Calculated properties

According to vdW-DF-C09, rubidium hexafluorotantalate in No. 225 (+2% uniaxial strain along [111]) has a strain-induced change in total energy of -0.053 meV/atom and a stress along the uniaxial loading direction (positive for tension) of -0.018 GPa.
At the HSE06 level, La4AlGa3 in Cm (-2% biaxial strain in the (001) plane) shows an atomic volume of 28.1 Å³ per atom.
At the HSE06 level, InGaS₂Se in No. 8 (+2.25% biaxial strain in the (001) plane, other dimensions held) shows a lowest zone-centre optic mode frequency (negative when imaginary) of 39.70 cm^-1.
According to PET-OMat-S (machine-learned potential), Mg3ZnIn2 in P4/mmm (remark: doubtful: it relaxed to a cell whose proportions differ from the given one's by over 8%) has a C44 of 11.29 GPa, a Poisson's ratio (Hill) of 0.398, an isotropic aggregate VP of 3.364 km s⁻¹, an isotropic aggregate VS of 1.387 km s⁻¹ and a ΘD (elastic) of 167.6 K.
According to PET-OMat-S (machine-learned potential), Zn6S5Te in P3m1 has a lowest zone-centre optic mode frequency (negative when imaginary) of 32.71 cm^-1, an isotropic average of the lattice thermal conductivity tensor at 300 K of 7.839 W m-1 K-1, a lattice thermal conductivity κ⊥ (normal to c) at 300 K of 8.917 W m-1 K-1, a κL,c(300 K) of 5.682 W m-1 K-1 and a κl,avg (300 K, no isotope scattering) of 8.111 W m-1 K-1.
According to MACE-MPA-0+D3(BJ) (machine-learned potential), Rb₄Sr₄AsPBi₂ in No. 107 (remark: without LO-TO splitting) has a highest phonon wavenumber at q = 0 (without LO–TO splitting) of 180 cm^-1.
At the PBEsol level, CdLaCuGa₂ in No. 119 (remark: without LO-TO splitting) shows a highest phonon wavenumber at q = 0 (without LO–TO splitting) of 226 cm^-1.
According to AM05, InZnRhO₄ in No. 74 has an electron band mass of 0.51 m_e.
According to MACE-MPA-0 (machine-learned potential), Sc₄O in No. 221 has a modulus of rigidity (Hill average) of 44.97 GPa, a Young's modulus (Voigt–Reuss–Hill average) of 112.3 GPa, a C11 of 104.5 GPa, a C12 of 59.42 GPa, a C44 of 71.17 GPa and a Poisson's ratio (Hill) of 0.249.
According to mBEEF, tetragonal lead titanate in No. 99 (+2% uniaxial strain along [100]) has an atomic volume of 14.1 Å³ per atom. As measured, unstrained PbTiO3 (P4mm) has a volume of 12.62 Å³/atom (298 K, diffraction).
At the r2SCAN level, ScHf₂B₆ in No. 191 shows a lattice constant a of 5.432 angstrom, a c of 3.490 angstrom, a density of 8.692 g/cm^3 and a mean distance to the closest neighbouring atom of 2.044 angstrom.
At the PET-OMAD-S+D3(BJ) (machine-learned potential) level, Cd₂HgZnTe₄ in No. 6 shows an atomic volume of 31.4 Å³ per atom.
According to PBEsol, Ba3WO6 in R-3 (remark: doubtful) has a hole eff. mass (directional harmonic avg.) of 3.930 m_e.
At the r2SCAN level, ordered Sn₀.₂₅Si₀.₇₅ in No. 156 (at 1 GPa) shows a dilatation ΔV/V of -1.258 %.
According to optPBE-vdW, Mg₂LaHgP₃ in No. 194 (+2.4% uniaxial strain along [11-20]) has an atomic volume of 24.8 Å³ per atom.
At the LC-ωPBE level, Ga₂TeSSe in No. 9 shows a calculated bandgap energy of 7.13 eV.